[PET-OMat-S (machine-learned potential)] Ru2FeNiAl4 in P4mm, #99 (remark: without LO-TO splitting): ω_max(Γ) = 344 cm^-1
[r²SCAN] tetragonal YOF in P4/nmm, #129, constrained to the PuOF lattice (remark: without LO-TO splitting): ω_max(Γ) = 491 cm^-1
[GGA-PBEsol] NaRb2Ag3BiSb in R3m, #160 (remark: without LO-TO splitting): ω_max(Γ) = 191 cm^-1
[PET-OMat-S (machine-learned potential)] Zr4RhMn in I422, #97 (remark: without LO-TO splitting): ω_max(Γ) = 216 cm^-1
[rVV10] CO2 in P42/mnm, at 1 GPa (remark: without LO-TO splitting): ω_max(Γ) = 2307 cm^-1 [experiment: CO2 (alpha-CO2 (cubic), Pa-3): highest zone-centre phonon 2344 cm⁻¹ (film, 65 K, infrared transmission spectroscopy)]
[PET-OMat-S (machine-learned potential)] Pb5Se4Te in I4/m (remark: without LO-TO splitting): ω_max(Γ) = 122 cm^-1
[SevenNet-l3i5 (machine-learned potential)] Mn2AlInN in P4/mmm, #123 (remark: without LO-TO splitting): ω_max(Γ) = 614 cm^-1
[GGA-PBEsol] V5Al2C3 in R-3m (remark: without LO-TO splitting): ω_max(Γ) = 720 cm^-1
[MACE-MPA-0 (machine-learned potential)] Zr4PtCu in I422, #97 (remark: without LO-TO splitting): ω_max(Γ) = 204 cm^-1
[MACE-MPA-0 (machine-learned potential)] PtZn7Ni in Fmm2 (remark: without LO-TO splitting): ω_max(Γ) = 178 cm^-1
[PET-OMat-S (machine-learned potential)] Y2Cu2S in P-6m2, #187 (remark: without LO-TO splitting): ω_max(Γ) = 275 cm^-1
[r²SCAN] WMo7 in Fm-3m, #225 (remark: without LO-TO splitting): ω_max(Γ) = 286 cm^-1
[PET-OMat-S (machine-learned potential)] PdAu6Ga in I4/mmm, #139 (remark: without LO-TO splitting): ω_max(Γ) = 154 cm^-1
[r²SCAN] Au6Si in P4/mmm (remark: without LO-TO splitting): ω_max(Γ) = 275 cm^-1
[MACE-MPA-0 (machine-learned potential)] Zr2CoNiSb2 in P-4m2 (remark: without LO-TO splitting): ω_max(Γ) = 249 cm^-1
[HSE] CaIn2Se4 in P-42m, #111 (remark: without LO-TO splitting): ω_max(Γ) = 226 cm^-1
[HSE] Ba2InO4 in I4/mmm, #139 (remark: without LO-TO splitting): ω_max(Γ) = 598 cm^-1
[PET-MAD-S 1.6 (machine-learned potential)] Sn3GePb10 in R3m, #160 (remark: without LO-TO splitting): ω_max(Γ) = 173 cm^-1
[GGA-PBEsol] Mg3ZnO4 in Pmmm, +2% biaxial strain in the (100) plane (remark: without LO-TO splitting): ω_max(Γ) = 554 cm^-1
[SevenNet-0 (machine-learned potential)] Cu3Mg in Pm-3m, #221 (remark: without LO-TO splitting): ω_max(Γ) = 307 cm^-1
[MACE-MPA-0 (machine-learned potential)] ZrNbSi4C6 in Pmm2, #25 (remark: without LO-TO splitting): ω_max(Γ) = 767 cm^-1
[GGA-PBEsol] Ti2TaNbNi2Al10 in I4/mmm (remark: without LO-TO splitting): ω_max(Γ) = 400 cm^-1
[MACE-MPA-0 (machine-learned potential)] InGe3O6H3 in R3m (remark: doubtful: it relaxed to a cell whose proportions differ from the given one's by over 8%; without LO-TO splitting): ω_max(Γ) = 3727 cm^-1
[HSE] Ca3MgO in Pm-3m, #221 (remark: without LO-TO splitting): ω_max(Γ) = 261 cm^-1
[GGA-PBEsol] CrCu2Pd in Fm-3m, #225 (remark: not the ground state; without LO-TO splitting): ω_max(Γ) = 235 cm^-1
[PET-MAD-S 1.6 (machine-learned potential)] Na2AgTlF6 in R3 (remark: without LO-TO splitting): ω_max(Γ) = 424 cm^-1
[GGA-PBEsol] Ir8Si in I4/mmm, #139 (remark: without LO-TO splitting): ω_max(Γ) = 238 cm^-1
[GGA-PBEsol] PdSi2 in I4/mmm, #139 (remark: without LO-TO splitting): ω_max(Γ) = 354 cm^-1
[MACE-MPA-0 (machine-learned potential)] Pu2O2S in P-3m1, #164 (remark: without LO-TO splitting): ω_max(Γ) = 350 cm^-1
[SevenNet-0 (machine-learned potential)] InGa3Al4N2As6 in Cm, #8 (remark: without LO-TO splitting): ω_max(Γ) = 406 cm^-1
[GGA-PBEsol] Mn2IrNi3Ga2 in P-4m2 (remark: without LO-TO splitting): ω_max(Γ) = 276 cm^-1
[GGA-PBEsol] Ni7Cu2 in P-62m, #189 (remark: without LO-TO splitting): ω_max(Γ) = 300 cm^-1